DFT results

Q: What does HISS give for TiW2Mo2C5 in P3m1?
A: The computed band gap is 0.0 eV.

Task: estimate the DFT-HSE06 result for Cs2Be2Br5Cl in #8.
Answer: computed band gap 5.8 eV

Task: estimate the DFT-HSE06 result for CsKH2I4 in #97.
Answer: computed band gap 4.7 eV

Q: What does DFT-HSE06 give for Pb3Ga2O6 in #139?
A: The computed band gap is 2.5 eV.

Task: estimate the HSE06+D3(BJ) result for Sn2TaSe4Te2 in #12 (+1% biaxial strain in the (001) plane).
Answer: computed band gap 0.0 eV

Q: What does GW (G₀W₀@HSE06) give for NaLiCdSnS3Se in #1?
A: The computed band gap is 3.3 eV.

Q: What does optB88-vdW give for HfTi4VN6 in #123?
A: The computed band gap is 0.0 eV.

Task: estimate the DD-PBE0 result for YHBrI in #186.
Answer: computed band gap 4.6 eV

Q: What does DFT-HSE06 give for Fe3InSn2 in #191 (remark: not the ground state)?
A: The computed band gap is 0.0 eV.

Q: What does DFT-PBEsol give for Na2In2TeSe3 in C2 (on the lattice of Ag2In2TeSe3)?
A: The computed band gap is 1.4 eV.

Q: What does vdW-DF-cx give for Cu3Au-type HfIr3 (at 2 GPa)?
A: The computed band gap is 0.0 eV.

Task: estimate the DFT-HSE06 result for YPdSn in #189.
Answer: computed band gap 0.0 eV

Task: estimate the DFT (LDA) result for cubic inverse perovskite Sr3GeO (on the lattice of Sr3SnO).
Answer: computed band gap 0.0 eV

Task: estimate the DFT (LDA) result for LuGa2AlO6 in R-3.
Answer: computed band gap 3.4 eV

Task: estimate the PBEsol+D3 result for AlIn3P2AsSb in #1 (+2% uniaxial strain along [010], other dimensions held).
Answer: computed band gap 0.3 eV

Task: estimate the rVV10 result for rhombohedral S (at 1 GPa).
Answer: computed band gap 1.6 eV
As measured, S (Fddd) at ambient pressure has a band gap of 2.5 eV.

Task: estimate the DFT-HSE06 result for Cs2OsO2F4 in #12 (+1.2% uniaxial strain along [001]).
Answer: computed band gap 3.2 eV

Q: What does mBEEF give for Rh5Zn in P4/mmm?
A: The computed band gap is 0.0 eV.

Task: estimate the DFT-HSE06 result for Ge5SnS5Te in #156 (-3.6% biaxial strain in the (0001) plane, other dimensions held).
Answer: computed band gap 0.0 eV

Q: What does DD-r2SCANH give for CN in #58 (+1% biaxial strain in the (010) plane)?
A: The computed band gap is 5.6 eV.

Q: What does DFT-HSE06 give for BaAg2TiF8 in #10 (+0.75% biaxial strain in the (100) plane)?
A: The computed band gap is 3.8 eV.

Q: What does HSEsol give for Cd2HgSe3 in Cc (+0.75% biaxial strain in the (001) plane)?
A: The computed band gap is 0.8 eV.

Task: estimate the HSE12 result for Ca2Pt5AuAl4 in #65 (-0.75% uniaxial strain along [001]).
Answer: computed band gap 0.0 eV

Task: estimate the optB88-vdW result for Pt2CuAl5 in #6.
Answer: computed band gap 0.0 eV

Q: What does GW (G₀W₀@r2SCAN) give for Sc2GaAlN4 in #10 (+2% uniaxial strain along [100], other dimensions held) (remark: doubtful: the step to a band edge, which was taken from another method's bands, may not hold here)?
A: The computed band gap is 2.4 eV.

Task: estimate the r2SCAN+D4 result for rock-salt SrO in Fm-3m (-0.8% uniaxial strain along [111]).
Answer: computed band gap 3.8 eV
Experimentally, unstrained SrO (Fm-3m) has a band gap of 5.7 eV.

Task: estimate the DFT-PBEsol result for TiY3N4 in #6.
Answer: computed band gap 0.0 eV

Q: What does DFT-PBEsol give for InGaAsSb in #11?
A: The computed band gap is 0.0 eV.

Task: estimate the DFT-HSE06 result for KBa2BiO5 in Immm (-3% biaxial strain in the (010) plane).
Answer: computed band gap 3.2 eV

Q: What does HISS+SOC give for InGa3AsSb3 in #8 (at 3 GPa)?
A: The computed band gap is 0.0 eV.

Q: What does DFT-HSE06 give for WHfTiO6 in #1?
A: The computed band gap is 1.4 eV.

Q: What does PBEsol+DMFT give for V4CN3 in #35 (on the lattice of Ta4CN3)?
A: The computed band gap is 0.0 eV.